First-principles data

| Formula | Symmetry | Case | Functional | Remark | Result | expt. |
|---|---|---|---|---|---|---|
| monoclinic ZrO2 | P2_1/c | - | PBEsol | - | calculated direct gap E_g,dir 3.632 eV | smallest direct gap = 5.3 eV (monoclinic, electron energy loss spectroscopy) |
| hcp Ag | - | under 3 GPa pressure | PBEsol | - | electronic DOS in a window of about ±0.2 eV centered on the Fermi energy 0.278 states/eV per atom; average v_F 13.34 10⁵ m/s; isotropically averaged Drude plasma energy 9.168 eV; ab-plane unscreened plasma frequency 9.179 eV; ħω_p,c 9.144 eV; bulk resistivity × MFP, directional mean 8.047 10⁻¹⁶ Ω m² | Ag (Fm-3m) at ambient pressure: plasma energy = 8.81 eV, plasma energy = 9 eV (approximate, Drude plasma energy) |
| L12 LuPd3 | - | - | PET-OMat-S (machine-learned potential) | without LO-TO splitting | highest-frequency Γ mode without LO–TO splitting 168 cm⁻¹ | - |
| zinc-blende ZnS | F-43m | - | PBEsol on HSE06 bands+SOC | - | μ_n (directional avg., T = 300 K) 458.8 cm² V⁻¹ s⁻¹; directionally averaged hole mobility at 300 K 47.51 cm² V⁻¹ s⁻¹ | electron mobility = 0.014 m²/(V s), or 140 cm²/(V s) (zincblende, 293 K), hole mobility = 10 cm²/(V s) (β, zincblende) |
| rock-salt CaS | Fm-3m | +2.4% biaxial strain in the (001) plane, other dimensions held | PBEsol | - | strain energy per atom 11.83 meV/atom; avg. in-plane stress (+ = tension) 3.323 GPa | - |
| BaAlGeH | P3m1 | ε_biax = +2% in the (0001) plane | PBEsol | - | speed of sound (longitudinal, polycrystalline) 4.506 km s⁻¹; polycrystalline transverse sound velocity 2.852 km s⁻¹; Debye temperature (elastic) 337.6 K | - |
| CaMg2As2 | P-3m1 | ε_biax = -0.75% in the (0001) plane | PBEsol | - | strain energy per atom 1.072 meV/atom; avg. in-plane stress (+ = tension) -0.976 GPa | - |
| NiWMoAl | F-43m | - | PBEsol | without LO-TO splitting | highest-frequency Γ mode without LO–TO splitting 306 cm⁻¹ | - |
| Ga3N2P | P3m1 | - | r²SCAN | - | ΔH_f -0.35 eV/atom | - |
| GaAlSb2 | P-4m2 | ε_biax = +1.2% in the (001) plane | r²SCAN | - | electron effective mass 0.12 m₀ | - |
| fluorite-type HgF2 | - | -0.8% [111] uniaxial strain | r²SCAN | doubtful | calculated E_g 1.41 eV | - |
| Cs2SnBr2Cl4 | I4/mmm | - | optB88-vdW | - | electron effective mass 0.44 m₀ | - |